DFT results

[PBE] cubic perovskite PbSnO3 [Pm-3m]: atomic volume = 14.0 Å³ per atom [measured: PbSnO3 (Fd-3m): volume = 15.39 Å³/atom (diffraction)]
[PBE] HfZrCN [P4/mmm], at 4.5 GPa: atomic volume = 12.2 Å³ per atom
[r2SCAN] CoSnF6 [Fm-3m]: atomic volume = 15.8 Å³ per atom [measured: CoSnF6 (R-3): volume = 13.65 Å³/atom (diffraction)]
[PBEsol] Sc4HgPb [P-6m2]: atomic volume = 22.1 Å³ per atom
[PET-OMAD-S+D3(BJ) (machine-learned potential)] HfSSe [P3m1], +1% uniaxial strain along [11-20]: atomic volume = 21.5 Å³ per atom
[PBE] lead zirconate titanate 50/50 (Pb2ZrTiO6) [I4mm]: atomic volume = 14.1 Å³ per atom
[LAK] NaSbTe2 [P3m1]: atomic volume = 41.5 Å³ per atom
[PBEsol] WGeSi [I4mm], +1.5% biaxial strain in the (001) plane: atomic volume = 14.5 Å³ per atom
[PET-MAD-S 1.6 (machine-learned potential)] ZrAg [R-3m]: atomic volume = 20.4 Å³ per atom [measured: ZrAg (P4/nmm): volume = 19.85 Å³/atom (diffraction)]
[PBE] Ag3CdNiSe4 [P-43m], -0.5% uniaxial strain along [001]: atomic volume = 25.4 Å³ per atom
[PBEsol] 6H-zinc monoselenide [P63mc], +1.5% uniaxial strain along [1-100]: atomic volume = 22.5 Å³ per atom [measured: unstrained ZnSe (F-43m): volume = 22.76 Å³/atom (diffraction)]
[PBEsol] CaCu2P2 [I4/mmm]: atomic volume = 15.1 Å³ per atom
[PBE] Ba2AlTaO6 [P4/mmm]: atomic volume = 13.2 Å³ per atom
[PET-OMat-S (machine-learned potential)] ZrGe2O6 [C222]: atomic volume = 19.8 Å³ per atom
[LDA] Si5Ge3Sn2 [R3m]: atomic volume = 22.5 Å³ per atom
[PET-OMat-S+D3(BJ) (machine-learned potential)] cadmium monosulfide (CdS) [P63mc], at 1 GPa: atomic volume = 24.8 Å³ per atom [measured: CdS (F-43m) at ambient pressure: volume = 24.81 Å³/atom (diffraction)]
[PET-OMAD-S (machine-learned potential)] SnPb2S3 [I4/mmm], +1.5% uniaxial strain along [001]: atomic volume = 25.3 Å³ per atom
[LDA] alpha-sodium aluminum dioxide: atomic volume = 9.2 Å³ per atom
[PBEsol] Ga6N3P2As [P3m1], +1.2% biaxial strain in the (0001) plane: atomic volume = 16.1 Å³ per atom
[PET-OMat-S (machine-learned potential)] MnFePtNi [Cmmm]: atomic volume = 12.1 Å³ per atom
[PET-OMAD-S (machine-learned potential)] Sn2HfGeSi2N8 [Pm]: atomic volume = 13.6 Å³ per atom
[PET-OMat-S (machine-learned potential)] CdAl4As4S [R3m]: atomic volume = 24.0 Å³ per atom
[PBE] Ni5AuZn6 [Pmmm], +1% biaxial strain in the (100) plane: atomic volume = 12.8 Å³ per atom
[PBEsol] MgInAlO4 [Imma], -0.75% biaxial strain in the (001) plane: atomic volume = 11.1 Å³ per atom